First-principles data

r2SCAN meta-GGA gives Al2O9Sr3Ti [P-3m1] (ε_[0001] = +3%, uniaxial) a mean transverse strain of -0.685 %.
SevenNet-l3i5 (machine-learned potential) gives N2STi2 [Cmc21] (ε_[001] = -2%, uniaxial) a volume of 18.1 Å³ per atom.
optB88-vdW predicts that C8H6N2O2Se4 [P-1] has a hole mass (harmonic mean over directions) of 0.480 m_e.
rVV10 gives beta-oxygen (O) (remark: doubtful) a hole mass (harmonic mean over directions) of 3.806 m_e.
DD-r²SCANH gives C22F14 [C2/m] (at a pressure of 4 GPa) a calculated smallest direct gap of 3.900 eV. When C22F14 (P21/c) is measured, the band gap is 2.5 eV (film, 10 nm).
MACE-MPA-0 (machine-learned potential) predicts that BaIr2Sn5 [Immm] (remark: without LO-TO splitting) has a top optical phonon of 267 cm⁻¹.
HSE06+D3 predicts that C8H6Se2 [P21/c] (at 4 GPa) has a calculated band gap of 2.92 eV.
HSEsol predicts that Ag2Au5V [I4/mmm] has a calculated band gap of 0.00 eV.
r²SCAN+rVV10 gives CoNb2Ru5 [Pmmm] a calculated band gap of 0.00 eV.
PBEsol+DMFT predicts that full-Heusler Co2GaZr [Fm-3m] ((001) plane strained biaxially by -2%) has a largest lasting moment of a d shell in the paramagnet of 0.361 μB, a largest instantaneous moment of a d shell of 1.432 μB and a mass enhancement of the quasiparticles of 1.663.
PET-OMat-S (machine-learned potential) predicts that AsGeSe2Y4 [P2/m] has a volume of 24.8 Å³ per atom.
HSE06 hybrid DFT gives B2 CaO (at a pressure of 6 GPa) a volume of 11.8 Å³ per atom. In experiments on CaO (Fm-3m) at ambient pressure, the volume is 13.94 Å³/atom (298 K, diffraction).
GGA-PBEsol gives B2FeInO6 [R-3] (FM configuration) a lattice constant a of 4.752 Å, a lattice constant c of 14.91 Å, a density of 4.924 g/cm³ and a mean distance to the nearest neighbour of 1.526 Å.
rVV10 predicts that C14H12O8S4 [P-1] (-1% uniaxial strain along [001]) (remark: doubtful) has a mean electron mass of 3.13 electron masses.
DFT-LDA gives Cu3IrPt2 [Pmmm] (same cell size and shape as CoPt2Cu3) a calculated band gap of 0.00 eV.
r2SCAN meta-GGA gives Au3PdSr4 [Pmm2] (ε_[001] = -0.75%, uniaxial) a longest distance from Au to its first shell of neighbours of 3.324 Å and a mean transverse strain of 0.235 %.
MACE-MPA-0 (machine-learned potential) gives BaZn2Bi2 [I4/mmm] a lowest optical phonon at the zone centre (negative if imaginary) of 51.80 cm⁻¹.
PET-OMat-S+D3(BJ) (machine-learned potential) predicts that C4H8Cl2N8Zn [P21/c] (at a pressure of 3 GPa) has a volume of 10.1 Å³ per atom. Measurements on C4H8Cl2N8Zn (P21/c) at ambient pressure find a volume of 12.12 Å³/atom (293 K, diffraction).
r2SCAN meta-GGA gives Cu2LuO2ScSe2 [P4mm] (ε_[110] = -4.5%, uniaxial) a mean transverse strain of 1.451 %.
BEEF-vdW predicts that AgTe2Zn [Cm] has a calculated band gap of 0.00 eV.
BEEF-vdW predicts that 1T''-VTe2 [C2/m] (+2% biaxial strain in the (010) plane, other dimensions held) has a density of states within about 0.2 eV of the Fermi level of 0.670 states/eV per atom, an energy relative to the unstrained cell of 4.460 meV/atom and a mean in-plane stress, positive in tension of 1.355 GPa.
r2SCAN meta-GGA predicts that AlV3 [Cmcm] has a bulk modulus of 173 GPa.
r2SCAN meta-GGA predicts that wurtzite PoZn ((0001) plane strained biaxially by +1%) has a volume of 32.1 Å³ per atom. As measured, unstrained PoZn (F-43m) has a volume of 31.39 Å³/atom (diffraction).
HSE06 hybrid DFT gives CdHg2MgSe4 [R3m] (ordered, space group R3m, 40% unlike pairs) a volume of 28.6 Å³ per atom.
GGA-PBEsol gives PdFe5B2 [Immm] a volume of 10.2 Å³ per atom.
LDA+U predicts that F5MnRb2 [P4/mmm] has a largest spin moment on one atom of 3.731 μB. When F5MnRb2 (P4/mmm) is measured, the ordered moment is 3.3 μB (for Mn, neutron powder diffraction).
r2SCAN meta-GGA gives As3Pd4Sr2 [I-4m2] ((001) plane strained biaxially by -1%) a volume of 20.6 Å³ per atom.
GAM predicts that Ge7Pb3Sn6 [Pm] has a density of states within about 0.4 eV of the Fermi level of 0.190 states/eV per atom.
r2SCAN meta-GGA gives O12Sc6Ta [R-3] (same cell size and shape as Gd6TaO12) a density of states within about 0.4 eV of the Fermi level of 0.589 states/eV per atom.
GGA-PBEsol predicts that F3Pu [P63/mmc] (+2.4% [11-20] uniaxial strain, lateral dimensions fixed) has a net moment of 1.25 μB per atom.
r2SCAN meta-GGA gives CaHf3O9Pb2 [Cmmm] (at a pressure of 1.5 GPa) (remark: doubtful) a hole mass (harmonic mean over directions) of 1.655 m_e.
GGA-PBEsol gives AlInO3 [R3c] ((0001) plane strained biaxially by -1.5%) (remark: without LO-TO splitting) a top optical phonon of 696 cm⁻¹.